TbRu4P12 (Im-3); DFT-r2SCAN (remark: 4f moments left out); magnetic moment 0.00 μB per atom
Y<sub>4</sub>CoTe (#11); r2SCAN+rVV10; maximum local moment m<sub>max</sub> 1.38 μ_B; magnetization 0.00 T; abs(P(E<sub>F</sub>)) 0.00 %; E(lowest non-FM order) − E(FM) -19 meV per magnetic atom
La<sub>4</sub>Ir<sub>6</sub>O<sub>19</sub> (#197); DFT-PBEsol; B<sub>0</sub> 104 GPa
Li2ZnF4 (P4122), (100) surface; DFT-r2SCAN; E<sub>surf</sub> 0.70 J/m^2
rutile HfO2 (P42/mnm); r2SCAN+rVV10; shear modulus 108 GPa; modulus of elasticity 281 GPa [lab value: HfO2 (P21/c): shear modulus 109.2 GPa (powder, sonic resonance at room temperature), Young's modulus 283.6 GPa (powder, sonic resonance at room temperature)]
RbScSe<sub>2</sub> (#166), As<sub>Se</sub> center; the study of a defect in DD-RSH-CAM (with r2SCAN+rVV10's lattice and size correction); donor ionisation energy E<sub>C</sub> − E<sub>D</sub> calculated with DD-RSH-CAM 1.89 eV; E<sub>A</sub> − E<sub>VBM</sub> of the defect (DD-RSH-CAM) 1.04 eV; min(E<sub>T</sub> − E<sub>V</sub>, E<sub>C</sub> − E<sub>T</sub>) for the deepest defect level in DD-RSH-CAM 1.04 eV
FeCo<sub>6</sub>In<sub>3</sub> (#11); DFT-r2SCAN; magnetic moment 1.19 μB per atom
Aurivillius-phase SrBi<sub>2</sub>Ta<sub>2</sub>O<sub>9</sub> (#36); r2SCAN+rVV10; smallest separation ΔE<sub>min</sub> to the next band for near-edge hole states 0.00 eV; effective hole mass m<sub>h</sub>* along the direction of smallest mass 2.95 mₑ; hole effective mass in the heaviest direction 3.60 mₑ; magnitude of the exchange splitting of the valence band edge 0.00 eV; energy separation to the next band at the valence band maximum 0.22 eV
Lu2O2(O2) (C2/m), interstitial Li; the study of a defect (r2SCAN, against HSE06's band edges); defect formation energy at mid-gap under the most favorable growth conditions 1.44 eV; formation energy of the interstitial with the Fermi level at midgap, referenced to the pure element -1.64 eV
Ni<sub>5</sub>Pd<sub>7</sub> (#12), (001) surface plane; DFT-r2SCAN; E<sub>surf</sub> 1.52 J/m^2
KLiO (#129); TDDFT on the F centre (PBE0, in an embedded cluster); TDDFT mean energy of the F-centre absorption band 3.89 eV; TD-DFT energy of the lowest component of the F-centre absorption band 3.519 eV; splitting of the F-center band components at the TD-DFT level 0.55 eV
LiLa<sub>4</sub>NiO<sub>8</sub> (#65); DFT-r2SCAN; shear modulus 82 GPa; modulus of elasticity 208 GPa